Fe5ZnO8 (F-43m), uniaxial strain ∥ [111]: +0.5%
functional: DFT-PBEsol
remark: not the ground state
lattice constant a: 8.074 Å
density: 5.964 g/cm³
mean distance to the nearest neighbour: 1.914 Å
shortest distance from O to its first shell of neighbours: 1.902 Å
longest distance from O to its first shell of neighbours: 1.941 Å
mean transverse strain: -0.209 %

ordered Zr0.5Ti0.5S2 (P-3m1), under biaxial strain of +2% in the (0001) plane
functional: SevenNet-0+D3(BJ) (machine-learned potential)
remark: without LO-TO splitting
highest zone-center phonon: 330 cm⁻¹

Sb (Pm-3m), at 1 GPa
functional: DFT-PBEsol
remark: doubtful
density of states within about 0.2 eV of the Fermi level: 0.482 states/eV per atom

WTi3C4 (R-3m), +1% biaxial strain in the (0001) plane
functional: DFT-PBEsol
volume: 10.1 Å³ per atom

NiTa2O6 (nickel tantalate) (P-1)
functional: DFT-PBEsol
volume: 12.2 Å³ per atom
expt.: NiTa2O6 (P42/mnm): volume 11.33 Å³/atom (diffraction)

β-lutetium orthoborate, under biaxial strain of +2% in the (0001) plane
functional: DFT-PBEsol
theoretical smallest direct gap: 5.216 eV

Co3S4 (cobalt(II,III) sulfide) (Fd-3m), under biaxial strain of +2% in the (001) plane
functional: PET-MAD-S 1.6 (machine-learned potential)
volume: 14.4 Å³ per atom
expt.: unstrained Co3S4 (Fd-3m): volume 14.91 Å³/atom (diffraction)

ZrSnS4, two-dimensional (2D) nanosheet
functional: DFT-PBEsol
formation energy: -0.95 eV per atom

Rb2HfClI5 (I4mm), at 2 GPa
functional: DFT-PBE
theoretical smallest direct gap: 1.794 eV

AlB2-type scandium diboride
functional: DFT-PBE
remark: without LO-TO splitting
highest zone-center phonon: 737 cm⁻¹

MgCd2SeTe2 (Cm), uniaxial strain ∥ [010]: -1.5%
functional: DFT-PBEsol
remark: doubtful
mean electronic relative permittivity: 7.302
long-wavelength refractive index (mean over directions): 2.702

GeSi2O6 (C222), under biaxial strain of -1.6% in the (001) plane
functional: rigid-ion Morse (force field)
energy relative to the unstrained cell: 3.161 meV/atom
mean in-plane stress, positive in tension: -2.137 GPa